1. B1 silicon carbide: PBE E_form 0.5 eV atom⁻¹ [measured: SiC (F-43m): formation enthalpy -73.1 kJ/mol (give or take 0.033, at 298 K)]
2. CaCuOTe [Pmmm]: SevenNet-l3i5 (machine-learned potential) lowest q = 0 optical phonon frequency ν_opt (minus sign if imaginary) -147.3 cm⁻¹
3. InGaB2N4 [P-42m]: PBE lowest q = 0 optical phonon frequency ν_opt (minus sign if imaginary) 174.8 cm⁻¹, ⟨ε∞⟩ 6.506
4. CsCl-type cobalt monosilicide: LDA total magnetic moment per atom 0.1 μB/atom
5. Mg3S2Se [R3]: PBEsol average electron effective mass 0.23 m_e
6. titanium tin sulfide TiSnS4, sheet: PBEsol computed energy band gap 0.0 eV
7. HfZrNiAl [F-43m]: PBEsol cell parameter a 6.467 Å, crystal density 8.729 g/cm³, average nearest-neighbor distance 2.800 Å
8. cesium copper manganese oxide Cs2Cu3MnO4 [Ibam]: PBE+U largest atomic spin magnetic moment 4.480 μB
9. Mn-Fe-Pd compound MnFePd6 [P4/mmm]: PBEsol crystal density 11.01 g/cm³, average nearest-neighbor distance 2.699 Å, cell parameter a 5.425 Å, cell parameter along the c axis 3.839 Å, mean bond length between the Pd site and its 12 nearest neighbours 2.713 Å
10. GaBAsP [R3m], -0.75% uniaxial strain along [1-100]: r2SCAN+rVV10 average strain perpendicular to the loading direction 0.134 %
11. lithium vanadium niobium oxide Li2VNbO6 [Fm-3m]: r2SCAN (remark: doubtful) average electron effective mass 0.44 m_e
12. Mo3S4Se2, sheet: HSE06@PBE computed Eg^dir 2.242 eV
13. Au-Cd compound Au3Cd [Pm-3m], at 3 GPa: PBE cell parameter a 4.177 Å, crystal density 16.02 g/cm³, average nearest-neighbor distance 2.954 Å, min. Cd–1NN distance 2.954 Å, longest Cd–neighbour distance in the first coordination sphere 2.954 Å, (V − V0)/V0 -2.364 %
14. lanthanum lithium gallium oxide LaLi2GaO4 [C2/m], at 10 GPa: PET-OMat-S (machine-learned potential) mean atomic volume 12 A^3/atom
15. Ga5B2N7 [R3m]: PBEsol mean atomic volume 10 A^3/atom
16. iron cobalt boride FeCoB2 [I-4m2]: PBE total magnetic moment per atom 0.4 μB/atom
17. PbZnSSe [P-6m2]: rev-vdW-DF2 mean atomic volume 29 A^3/atom
18. cinnabar mercuric telluride, +0.5% biaxial strain in the (0001) plane: PBE lowest q = 0 optical phonon frequency ν_opt (minus sign if imaginary) 17.21 cm⁻¹
19. tantalum niobium phosphide TaNbP2 [Imm2], +2.4% biaxial strain in the (010) plane, other dimensions held: SevenNet-0 (machine-learned potential) strain energy 21.81 meV atom⁻¹, mean biaxial stress (tension positive) 8.371 GPa
20. Co-Ag compound CoAg3 [P-6m2], +1% biaxial strain in the (0001) plane: MACE-MPA-0 (machine-learned potential) mean atomic volume 17 A^3/atom
21. CoNiGeSi [P21], +3% uniaxial strain along [010]: PBEsol mean atomic volume 12 A^3/atom
22. TiNb2TaO8 [Pm], +1.6% biaxial strain in the (010) plane, other dimensions held: SevenNet-l3i5 (machine-learned potential) strain energy 7.455 meV atom⁻¹, mean biaxial stress (tension positive) 5.867 GPa
23. iron aluminum oxide FeAlO3 [R32]: PBEsol (remark: not the ground state) cell parameter a 4.926 Å, cell parameter along the c axis 13.26 Å, crystal density 4.676 g/cm³, average nearest-neighbor distance 1.905 Å
24. scandium indium aluminum nitride ScInAlN3 [Imm2]: PET-OMat-S+D3(BJ) (machine-learned potential) E_form -1.0 eV atom⁻¹